Simulation summary

Formula, Symmetry, Case, measured, Theory, Remark, Result
orthorhombic In2AsPS6, Pmmm, -, -, AM05, -, theoretical band gap 1.0 eV
rhombohedral ordered PbS0.25Te0.75, R-3m, (0001)-plane biaxial strain: +1.5%, -, r2SCAN, -, volume 33 Å³ per atom
Mg4Pd3Cd, R-3m, on the lattice of Mg4Pd3Zn, -, PBEsol, -, bulk modulus 107 GPa
rhombohedral MgCdSSe, R3m, uniaxially strained by -1.5% along [0001], -, PBEsol, -, "energy relative to the unstrained cell 1.103 meV/atom; uniaxial stress, positive in tension -0.918 GPa"
monoclinic HgZnSSe, P2/m, -, -, HSE06, doubtful: it includes the strain energy of another functional's geometry, formation energy -0.3 eV per atom
monoclinic InAl3P2SbAs, Cm, (100)-plane biaxial strain: +1%, -, MN12-SX, -, theoretical band gap 1.3 eV
orthorhombic Sc2S3, Fddd, (001)-plane biaxial strain: +2.4%, -, r2SCAN, -, "hole mass (harmonic mean over directions) 0.455 m_e; energy relative to the unstrained cell 9.522 meV/atom; mean in-plane stress, positive in tension 2.868 GPa"
orthorhombic MgPbS2, Pmc21, -, -, PBEsol, -, lowest optical phonon at the zone centre (negative if imaginary) 18.82 cm⁻¹; mean electronic relative permittivity 6.418; long-wavelength refractive index (mean over directions) 2.533
Mg2ZnBN3, P63/mmc, -2.25% biaxial strain in the (0001) plane, -, GLLB-SC, -, mean electron effective mass 0.26 electron masses
tetragonal CoAu5, P4/mmm, -, -, PBEsol, -, formation energy 0.1 eV per atom
L12 TiPt3, Pm-3m, -, volume = 14.80 Å³/atom (diffraction), PBEsol+D3(BJ), -, volume 14 Å³ per atom
trigonal YSc4InN6, P3m1, -, -, MACE-MPA-0 (machine-learned potential), -, formation energy -1.5 eV per atom
rhombohedral ordered Sc0.75Al0.25N, R-3m, -, -, SevenNet-0 (machine-learned potential), -, energy relative to the P2/m order -24.87 meV/atom
tetragonal Mg7NiO8, P4/mmm, -, -, PBEsol, -, volume 9 Å³ per atom
CdAuF5, P-1, -1.5% biaxial strain in the (001) plane, -, HSE06, -, theoretical band gap 4.2 eV
trigonal Sn2Re2STe7, P3m1, -, -, r2SCAN+rVV10, -, volume 28 Å³ per atom
orthorhombic ZrSSe, Pmn21, -, -, r2SCAN+D3(BJ), -, lattice constant a 3.734 Å; lattice constant b 6.453 Å; lattice constant c 12.23 Å; density 4.560 g/cm³; mean distance to the nearest neighbour 2.597 Å
orthorhombic BaPbHf2O6, Pmm2, -, -, r2SCAN, doubtful, hole mass (harmonic mean over directions) 1.605 m_e
hexagonal VCo3, P63/mmc, (10-10)-plane biaxial strain: -1%, unstrained VCo3 (P6/mmm): volume = 11.21 Å³/atom (diffraction), MEAM (force field), -, volume 11 Å³ per atom
orthorhombic Hf4Ag3PdCu4, Fmm2, -, -, PBEsol, -, volume 16 Å³ per atom
rhombohedral NaLiHfTeO6, R3, -, -, mBJ, -, median energy of the optical transitions 11.69 eV
rhombohedral IrCoSi4, R-3m, -, -, rSCAN, -, density of states within about 0.4 eV of the Fermi level 0.321 states/eV per atom
Ag2Zn2AlGaTe6, P1, -, -, optB88-vdW, doubtful: it includes the strain energy of another functional's geometry, formation energy -0.3 eV per atom
monoclinic Ba3In2P4, C2/c, -, -, r2SCAN, -, lattice constant a 14.06 Å; lattice constant b 10.91 Å; lattice constant c 7.124 Å; density 4.652 g/cm³; mean distance to the nearest neighbour 2.784 Å; β of the conventional cell 90.33 °
trigonal PtSbSe, P3m1, -, -, r2SCAN, -, volume 22 Å³ per atom
tetragonal Y3Si2C2, I4/mmm, -, -, r2SCAN, -, bulk modulus 100 GPa
Ge2Ga2Te5, P-3m1, -, -, vdW-DF-C09, -, formation energy -0.2 eV per atom
Pb2CuInO3S, P4/nmm, -, -, vdW-DF-cx, -, onset of strong absorption (10 per μm) 1.644 eV; reflectance at 589 nm 29.29 %; refractive index at 589 nm 3.135; extinction coefficient at 589 nm 0.798; refractive index at 193 nm 1.746; extinction coefficient at 193 nm 2.013
trigonal Ti4TaCrB4, P3m1, -, -, PBEsol, -, density of states within about 0.2 eV of the Fermi level 0.763 states/eV per atom; spin polarisation near the Fermi level 10.89 %; largest spin moment on one atom 1.074 μB
orthorhombic VMoCu14, Imm2, in the unit cell of VMoNi14, -, PBEsol, -, density of states within about 0.4 eV of the Fermi level 0.572 states/eV per atom; spin polarisation near the Fermi level 6.50 %; largest spin moment on one atom 1.085 μB
monoclinic CCl3F3Sn, C2/m, -, -, B3PW91, -, theoretical smallest direct gap 5.585 eV
WC-type ZrSe, P-6m2, -, -, LDA, -, formation energy -1.5 eV per atom